Within PET-OMAD-S (machine-learned potential), ordered TaZr0.5Ti0.5N2 (P3m1) is found to have a lowest optical phonon at the zone centre (negative if imaginary) of 95.07 cm⁻¹.
MgPtPdGa (Pmmm) was studied in MACE-MPA-0 (machine-learned potential), where its lowest optical phonon at the zone centre (negative if imaginary) equals 85.04 cm⁻¹.
MgBeSbH (P3m1) was studied in DFT-PBEsol, where its lowest optical phonon at the zone centre (negative if imaginary) equals 106.1 cm⁻¹.
Within vdW-DF-cx, KVBr6 (C2/m) (remark: doubtful: it includes the strain energy of another functional's geometry) is found to have an energy of formation of -1.1 eV/atom.
Nb2Ru (P-3m1) was studied in r2SCAN-L, where its energy of formation equals -0.2 eV/atom.
Within MACE-MPA-0 (machine-learned potential), MgTiAu2Si2 (P-6m2) is found to have an elastic constant C44 of 46.64 GPa, a Poisson's ratio (Hill average) of 0.316, a longitudinal speed of sound in a polycrystal of 4.265 km/s, a transverse speed of sound in a polycrystal of 2.210 km/s and an elastic Debye temperature of 287.0 K.
BeAg2TiSe4 (I-4) (at a pressure of 1 GPa) was studied in DFT-r2SCAN, where its lattice constant a equals 5.828 Å, its lattice constant c equals 10.81 Å, its density equals 5.324 g/cm³, its mean distance to the nearest neighbour equals 2.350 Å, its shortest distance from Se to its first shell of neighbours equals 2.224 Å and its longest distance from Se to its first shell of neighbours equals 2.650 Å.
ZrS2 (P63mc) (-4.5% biaxial strain in the (0001) plane, other dimensions held) was studied in r2SCAN+D3(BJ), where its lowest optical phonon at the zone centre (negative if imaginary) equals 28.24 cm⁻¹.
ordered Sn0.5Ge0.5 (C2/m) was studied in DFT-HSE06, where its calculated band gap equals 0.0 eV.
Within DFT-HSE06, Mg2GeSiAs4 (I-4) is found to have a volume of 24 Å³/atom.
Within r2SCAN+D3(BJ), CdSbCl (P21/m) (remark: doubtful: it relaxed to a cell whose proportions differ from the given one's by over 8%) is found to have an energy of formation of -0.7 eV/atom.
Within DFT-r2SCAN, Zn2SiO4-V is found to have a lattice constant a of 5.736 Å, a lattice constant b of 11.50 Å, a lattice constant c of 8.389 Å, a density of 5.350 g/cm³ and a mean distance to the nearest neighbour of 1.789 Å. Experiment gives it a = 5.74, b = 11.507, c = 8.396 Å (diffraction, on the paper's own axes) and a density of 5.34 g/cm³ (beta (modified spinel)).